r2SCAN+rVV10 run on NiZnTe (F-43m) finished: compression modulus = 105 GPa
r²SCAN run on orthorhombic GaLiS2 finished: heat of formation = -1.19 eV per atom
r2SCAN+rVV10 run on CuAgCl2 (R3m) finished: density = 4.89 g/cc, atomization energy per atom = 3.09 eV per atom
r²SCAN run on PdIrCoTi (Pmmm) finished: maximum magnetic moment on an individual atom = 1.83 Bohr magnetons, magnetic polarization J = 0.35 T, absolute spin polarisation at the Fermi level = 48 %, FM stabilisation energy against the most favourable competing order = 26 meV per magnetic atom
r²SCAN run on Pd2V3TeS6 (P-62m) finished: magnetic moment = 0.00 μB/atom
GGA-PBE run on ZnAuCa2Ge2 (Pmc21) finished: magnetic moment = 0.00 μB/atom
r2SCAN+rVV10 run on SnMnLi2Se4 (Pmn21) finished: density = 4.17 g/cc, signed distance to the hull of all other phases (positive above) = -1 meV atom⁻¹, atomization energy per atom = 3.57 eV per atom [expt.: SnMnLi2Se4 (orthorhombic): density 4.126 g/cm³ (X-ray density)]
r²SCAN run on Hg6Ag2Pt9Ba2 (R-3m), non-spin-polarized finished: modulus of rigidity (G) = 39 GPa, Young's modulus E = 105 GPa
r2SCAN+U run on R-MnO2 finished: heat of formation = -1.83 eV per atom [expt.: formation enthalpy -520.1 kJ/mol (orthorhombic, 298 K)]
r2SCAN+D4 run on MoHg3O4 (C2/m) finished: cell volume per atom = 18.9 A^3/atom
HSE run on ZrZnN2 (P63mc) finished: calculated Eg = 2.99 eV
r2SCAN+rVV10 run on In2ZnS4 (Cmc21) finished: heat of formation = -0.81 eV per atom
GGA-PBE run on perovskite PdLaO3 finished: magnetic moment = 0.00 μB/atom
HSE06+D3 run on BiLaS3 (Cmcm) finished: heat of formation = -1.46 eV per atom
r2SCAN+rVV10 run on FeAgCsF6 (P41) finished: calculated Eg = 1.05 eV
r2SCAN, of the electrons alone, at long wavelengths run on Rh2O3 (C2/m) finished: refractive index (RI) = 3.183, birefringence = 0.539
r²SCAN run on ZnMn2P2 (P42/nmc) finished: density = 4.39 g/cc, signed distance to the hull of all other phases (positive above) = 16 meV atom⁻¹, atomization energy per atom = 3.39 eV per atom
r²SCAN run on TcRuRhO6 (P42nm) finished: modulus of rigidity (G) = 93 GPa, Young's modulus E = 248 GPa
r²SCAN run on RhNb (P4/mmm) finished: magnetic moment = 0.00 μB/atom
r2SCAN linear response run on NaMnAs (Pnma) finished: magnon velocity from linear response = 30.8 km/s
GGA-PBE run on VAg2CsTe4 (Pma2) finished: cell volume per atom = 40.6 A^3/atom
r²SCAN run on LiOs (P-6m2) finished: calculated Eg = 0.00 eV
HSE run on Ba2RuH6 (Fm-3m) finished: calculated Eg = 3.21 eV
r²SCAN run on Be6Cr2Sc (R-3m) finished: modulus of rigidity (G) = 123 GPa, Young's modulus E = 269 GPa
r2SCAN+U run on CeU2O6 (P3m1) finished: heat of formation = -3.73 eV per atom
r²SCAN run on ScHfTi (Pmmn) finished: cell volume per atom = 21.3 A^3/atom
r²SCAN run on BeNi8ZrSi4 (I4/mcm) finished: heat of formation = -0.56 eV per atom
GGA-PBE run on half-Heusler SnAuMg (F-43m) finished: cell volume per atom = 23.0 A^3/atom [expt.: volume 21.95 Å³/atom (diffraction)]
r²SCAN run on AlNaSi (P4/nmm) finished: compression modulus = 44 GPa
r2SCAN+rVV10 run on Sn2Mn (I4/mcm) finished: heat of formation = -0.04 eV per atom [expt.: formation enthalpy -27.4 kJ/mol (tetragonal, 298 K)]
r2SCAN+rVV10 run on SbNS2Cl6 (Immm) finished: heat of formation = -0.53 eV per atom
r²SCAN run on CuSiNS (Pca21) finished: cell volume per atom = 14.1 A^3/atom